tetragonal Ag2BeGeSe4 (space group I-4, no. 82) by r²SCAN+rVV10 → magnetic moment per atom 0.00 Bohr magnetons per atom
rhombohedral Sr7ZrSi6O21(10-11) surface (space group R-3, no. 148) by r²SCAN → E_surf 1.11 J m⁻²
Lu3Co2Cd (space group P4/mmm) by r²SCAN → volume per atom 19.9 Å3/atom
rhombohedral Sr3Ga2O6 (strontium gallium oxide) (space group R-3, no. 148) by r²SCAN → G 41 GPa, modulus of elasticity in tension 108 GPa
monoclinic CsAlSe2 (cesium aluminum selenide) (space group C2/c, no. 15) by r²SCAN+rVV10 → B_0 17 GPa
Zr16FeSi7 (space group I422) by r²SCAN → magnetic moment per atom 0.05 Bohr magnetons per atom
tetragonal Sc2Co5GaB2 (scandium cobalt gallium boride) (space group P4/mbm, no. 127) by PBEsol → volume per atom 10.9 Å3/atom
orthorhombic Cs2SmF5 (cesium samarium fluoride) (space group Pnma, no. 62) by G0W0 from r²SCAN (remark: 4f levels left out) → minimum over k of E_c(k) − E_v(k) in r2SCAN-based G0W0 10.51 eV, ΔE_g (direct minus fundamental, G0W0 from r²SCAN) 0.04 eV
tetragonal CuFe(NO)(CN)5(110) surface (space group I4mm, no. 107) by r²SCAN+rVV10 (remark: a learned potential puts a cut that couldn't be used 0.14 J/m² lower) → E_vac − E_CBM (semilocal DFT) 7.09 eV, semilocal ionisation potential IP = E_vac − E_V 8.98 eV
triclinic Cu8Sn3TaS12 (copper tin tantalum sulfide) (space group P1, no. 1) by B3LYP → crystallographic density D_x 4.62 g/cm³, energy relative to the most stable decomposition products 69 meV/atom
ilmenite-type TiSnO3 (space group R-3) by the study of doping limits (r²SCAN+rVV10, against HSE06's band edges) → n-type doping limit below the CBM 0.37 eV, p-type doping limit relative to the valence band maximum 0.08 eV
rhombohedral La2Mg2Sb3 (lanthanum magnesium antimonide) (space group R-3m, no. 166) by r²SCAN+rVV10 → weighted surface energy of the Wulff shape 0.68 J m⁻², flatness of the equilibrium crystal shape 1.142, elongation of the equilibrium crystal shape 1, formation energy of a 5 nm nanoparticle -0.897 eV/atom
body-centered cubic Tl, NSP calculation by r²SCAN+rVV10 → volume per atom 29.0 Å3/atom [expt.: Tl (Im-3m): volume = 29.25 Å³/atom (diffraction)]
orthorhombic CoV3O8 (cobalt vanadium oxide) (space group Iba2, no. 45) by r²SCAN+U → G 48 GPa, modulus of elasticity in tension 126 GPa
hexagonal TaRu3 intermetallic (space group P-6m2, no. 187), neutral point defect V_Ta by r²SCAN → ΔM_tot per vacancy 0.00 μ_B
hexagonal RuO3 (ruthenium oxide) (space group P6322, no. 182), (10-10) slab by r²SCAN → E_surf 0.57 J m⁻²